Simulation summary

Q: What does HSEsol give for orthorhombic potassium monoferrite (Pbca)?
A: The calculated smallest valence-to-conduction band separation at the same k-point is 4.70 eV.

Task: estimate the B3LYP result for defect chalcopyrite mercury gallium sulfide (geometry optimized with r2SCAN).
Answer: calculated smallest valence-to-conduction band separation at the same k-point 2.92 eV
Experimentally, it has a smallest direct gap of 2.84 eV.

Task: estimate the DFT-HSE06 result for orthorhombic Ba2GdInTe5 (barium gadolinium indium telluride) (Cmc2_1) (structure relaxed with r2SCAN+rVV10).
Answer: calculated smallest valence-to-conduction band separation at the same k-point 1.39 eV

Q: What does G₀W₀@PBE give for TbScO3 (Pnma) (on the r2SCAN structure) (remark: 4f levels left out)?
A: The calculated smallest valence-to-conduction band separation at the same k-point is 6.98 eV.
When TbScO3 (Pnma) is measured, the band gap is 5.61 eV (film, ellipsometry).